Simulation summary

| Compound | Symmetry | System | Theory | Remark | E_f [eV/atom] | measured |
|---|---|---|---|---|---|---|
| cubic zirconium titanium selenide (Zr3TiSe8) | P-43m | - | DFT (PBE) | doubtful: it includes the strain energy of another functional's geometry | -1.02 | - |
| monoclinic Fe4CoPtNi4 intermetallic | Pm | - | DFT (PBEsol) | doubtful: it includes the strain energy of another functional's geometry | -0.03 | - |
| SiSn | Fm-3m | - | PET-MAD-S 1.6 (machine-learned potential) | - | 0.46 | - |
| monoclinic yttrium scandium indium nitride (YSc4InN6) | Cm | - | DFT (PBE) | doubtful: it includes the strain energy of another functional's geometry | -1.71 | - |
| tetragonal potassium bismuth zirconium oxide (KBiZr2O6) | P4/mmm | - | DFT (PBE) | doubtful: it includes the strain energy of another functional's geometry | -2.51 | - |
| hexagonal lead mercury selenide (PbHgSe2) | P-6m2 | - | PBE+D3(BJ) | - | -0.11 | - |
| orthorhombic tin hafnium titanium oxide (Sn2HfTiO6) | Amm2 | - | DFT (PBEsol) | - | -2.50 | - |
| orthorhombic InGaAsSb | Pmm2 | - | MACE-MPA-0 (machine-learned potential) | - | -0.19 | - |
| Pd8SiGe3 | P-6m2 | - | DFT (PBE) | - | -0.42 | - |
| CsCl-type rubidium bromide | Pm-3m | - | DFT-LDA | - | -2.17 | RbBr (NaCl type, Fm-3m): formation enthalpy = -395 kJ/mol |
| CdHgH3F | Amm2 | - | r2SCAN meta-GGA | doubtful: it includes the strain energy of another functional's geometry | -0.25 | - |
| monoclinic PtTiS2Se2 | Pm | - | PET-OMat-S (machine-learned potential) | doubtful: it includes the strain energy of another functional's geometry | -0.72 | - |
| trigonal Sn2CdSSe2 | P3m1 | - | vdW-DF-cx | - | -0.59 | - |
| Ti2S3Se | - | sheet | r²SCAN+rVV10 | doubtful: it includes the strain energy of another functional's geometry | -1.45 | - |
| TiNb2N3 | P-3m1 | - | DFT (PBEsol) | - | -1.47 | - |
| tetragonal hafnium zirconium nitride (HfZrN2) | P4/mmm | - | DFT (PBE) | - | -1.87 | - |
| monoclinic SnSiSe4 | C2 | - | SevenNet-l3i5 (machine-learned potential) | - | -0.32 | - |
| rhombohedral GaAuSTe | R3m | - | PBE+D3(BJ) | - | -0.22 | - |
| monoclinic AuAg7InPb intermetallic | Pm | - | vdW-DF-C09 | - | 0.10 | - |
| tetragonal niobium molybdenum chromium nitride (NbMoCr2N2) | P4mm | - | r2SCAN meta-GGA | doubtful: it includes the strain energy of another functional's geometry | -0.54 | - |
| CdHg4Se5 | I-4m2 | - | PBE+D3(BJ) | - | -0.30 | - |
| hexagonal Ru6Ge2Si | P-6 | - | SCAN | - | -0.09 | - |
| rhombohedral Ga2In2AsSb3 | R3m | - | DFT (PBE) | - | -0.15 | - |
| NbSiC2 | P-4m2 | - | DFT (PBEsol) | - | 0.25 | - |
| monoclinic tantalum titanium nitride (TaTiN2) | Cm | - | r2SCAN meta-GGA | - | -1.17 | - |
| cubic CdCl2 (cadmium chloride) | Fm-3m | - | DFT-LDA | - | -1.06 | CdCl2 (trigonal, R-3m): formation enthalpy = -392 kJ/mol |
| monoclinic ZnP4 (zinc tetraphosphide) | P21/c | - | revTPSS | doubtful: it includes the strain energy of another functional's geometry | -0.07 | - |
| hexagonal NiCu2Sn intermetallic | P-6m2 | - | DFT (PBEsol) | - | 0.30 | NiCu2Sn (alloy, Fm-3m): formation enthalpy = -0.1461 eV/atom (298 K, tin solution drop calorimetry) |
| In2GaNAs2 | P3m1 | - | PET-OMAD-S (machine-learned potential) | - | 0.14 | - |
| HfZrO3S | Pmm2 | - | vdW-DF-C09 | - | -3.10 | - |
| rhombohedral chromium manganese oxide (Cr3Mn5O12) | R-3 | - | PBE+U | - | -2.07 | - |
| trigonal chromium molybdenum nitride (CrMoN2) | P-3m1 | - | DFT-LDA | doubtful: it includes the strain energy of another functional's geometry | -0.83 | - |